First-principles data

PdCu4Bi (F-43m, #216) by SCAN -> calculated band gap 0.00 eV
LaScO3 (P63/mmc, #194) by r²SCAN+D3(BJ) -> calculated band gap 3.74 eV; vs expt.: LaScO3 (Pnma): band gap 6.0 eV (onset of optical conductivity)
ordered Sc0.5In0.25Al0.25N (R-3m, #166), ε_biax = +1.5% in the (0001) plane by WC -> calculated band gap 1.31 eV
LiScI4 (P2/m, #10) by PBE0-1/3 -> calculated band gap 3.89 eV